How well do first-principles methods describe CuH (P63mc)?

Volume. Experiment gives 8.36 Å³/atom (diffraction). Calculations give 8.11 Å³/atom with PBE0, 7.8 Å³/atom with r2SCAN+D4, 7.958 Å³/atom with MACE-MPA-0 (machine-learned potential), 7.481 Å³/atom with DFT-LDA, 7.793 Å³/atom with DFT (PBEsol), 8.11 Å³/atom with DFT (PBE), 8.12 Å³/atom with HSE06 hybrid DFT, 7.71 Å³/atom with AM05, 7.99 Å³/atom with r2SCAN0, 7.76 Å³/atom with OFR2, 7.87 Å³/atom with r2SCAN meta-GGA, 7.79 Å³/atom with revTPSS, 7.737 Å³/atom with PBE+D3(BJ) and 9.11 Å³/atom with vdW-DF2.

Formation energy. Measurements give 5.1 kcal/mol, or 0.111 eV/atom (formation enthalpy, 298 K) and 21 kJ/mol, or 0.109 eV/atom (formation enthalpy, 298 K, standard heat of formation). Calculations give 0.142 eV/atom with vdW-DF-cx, 0.082 eV/atom with DFT (PBEsol), 0.19 eV/atom with revPBE, 0.116 eV/atom with r2SCAN meta-GGA, 0.137 eV/atom with DFT (PBE), 0.02 eV/atom with DFT-LDA, 0.077 eV/atom with PET-OMAD-S (machine-learned potential), 0.091 eV/atom with LAK, 0.086 eV/atom with B3LYP, 0.13 eV/atom with the RPA on formation and cohesion (on PBE's orbitals), 0.178 eV/atom with MS2, 0.125 eV/atom with vdW-DF3-opt2, 0.053 eV/atom with HSE06 hybrid DFT and 0.112 eV/atom with r2SCAN+rVV10.

Lattice constant c. In the lab it is 4.61 Å (wurtzite, X-ray and neutron diffraction) and 4.614 Å (wurtzite). Calculations give 4.431 Å with DFT-LDA, 4.631 Å with RPBE, 4.613 Å with revPBE, 4.464 Å with HSE06+D3, 4.648 Å with LAK, 4.532 Å with vdW-DF-cx, 4.565 Å with HSE06 hybrid DFT, 4.502 Å with r2SCAN+D3, 4.5 Å with DFT (PBEsol), 4.677 Å with B3LYP, 4.532 Å with r2SCAN meta-GGA, 4.563 Å with PBE0, 4.542 Å with r2SCANh and 4.575 Å with DFT (PBE).